DFT (PBEsol) gives distrontium cuprate [Immm] a V/N of 14.2 A^3/atom. Experiment gives it a volume of 14.54 Å³/atom (diffraction). MACE-MPA-0 (machine-learned potential) gives Na3BiSe4 [I-42m] a V/N of 34.0 A^3/atom. DFT (r2SCAN) gives the zirconium ruthenium silicide ZrRu2Si [Fm-3m] a V/N of 14.8 A^3/atom. r2SCAN+SOC gives the copper niobium germanide CuNbGe [I4/mmm] a V/N of 14.8 A^3/atom. DFT (PBEsol) gives the Ti-Au-Al compound TiAuAl [P-6m2] a V/N of 16.3 A^3/atom. WC predicts that the copper titanium phosphide Cu2TiP2 [P-3m1] has a V/N of 14.1 A^3/atom. DFT (r2SCAN) gives the hafnium tungsten nitride HfW2N [P4/nmm] a V/N of 13.9 A^3/atom. DFT (r2SCAN) predicts that In2NAs [Pmc2_1] has a V/N of 21.2 A^3/atom. DFT (PBEsol) predicts that Ga2Al3Sb5 [R3m] (at 4 GPa) has a V/N of 27.1 A^3/atom. DFT (r2SCAN) predicts that Y4Hf3ZrSb4 [C2/m] has a V/N of 25.1 A^3/atom. r2SCAN+D3(BJ)-ATM predicts that zinc-blende aluminium phosphide (uniaxially strained by +2.4% along [111]) has a V/N of 20.6 A^3/atom. BEEF-vdW predicts that the Mo-Ir-Ga compound MoIr2Ga [P4/mmm] has a V/N of 14.7 A^3/atom. DFT (r2SCAN) predicts that the lead zinc mercury sulfide PbZn2HgS4 [I-42m] has a V/N of 24.4 A^3/atom. r2SCAN+D3(BJ) predicts that AlGa5N3P3 [Cm] has a V/N of 15.4 A^3/atom. DFT (r2SCAN) predicts that Sr4TeSI2 [P2/m] has a V/N of 34.7 A^3/atom. MACE-MPA-0 (machine-learned potential) predicts that Zn2AlBiO6 [R3] has a V/N of 11.3 A^3/atom. DFT (PBEsol) predicts that β-gallium(III) oxide (uniaxially strained by -1.6% along [100]) has a V/N of 10.5 A^3/atom. In experiments on unstrained Ga2O3 (C2/m), the volume is 10.44 Å³/atom (273 K, diffraction). PET-MAD-S 1.6 (machine-learned potential) predicts that the zirconium vanadium nitride ZrV3N4 [I4/mmm] has a V/N of 9.6 A^3/atom. DFT (r2SCAN) gives HfNi3 [Pm-3m] a V/N of 12.6 A^3/atom. r2SCAN+rVV10 predicts that the Zr-Mn-V-Pt compound Zr2MnVPt4 [Cmmm] has a V/N of 16.3 A^3/atom. DFT (r2SCAN) gives the Mn-Ni-Ga compound MnNiGa [I4mm] (remark: doubtful) a V/N of 13.0 A^3/atom. PET-OMat-S (machine-learned potential) gives CaO2 [Immm] a V/N of 13.1 A^3/atom. DFT (r2SCAN) gives Pb3Hg2Se3Te2 [Cm] a V/N of 30.9 A^3/atom. r2SCAN+rVV10 predicts that SrYAgSe3 [Cmcm] has a V/N of 25.3 A^3/atom.